First-principles data

Crystal  Space group  Case  measured  Theory  Remark  Result
AuCuSn2  R-3  -1% biaxial strain in the (0001) plane  -  LDA  -  near-Fermi-level density of states (DOS, window half-width ≈ 0.4 eV) 0.319 states/eV per atom; E_strain 2.101 meV atom⁻¹; avg. in-plane stress (+ = tension) -1.607 GPa
rhombohedral Al₅NP₂As₂  R3m, no. 160  -  -  PBE  -  volume per atom 20 Å^3/atom
rhombohedral Sc₆InN₇  R3̄m, no. 166  -2% isotropic strain within the (0001) plane  -  SevenNet-0 (machine-learned potential)  -  volume per atom 11 Å^3/atom
cubic SnS₂ (tin disulfide)  Fd3̄m, no. 227  -  SnS2 (P-3m1): static permittivity = 17.8 (in the basal plane)  PBE+D3(BJ)  doubtful  static dielectric constant 14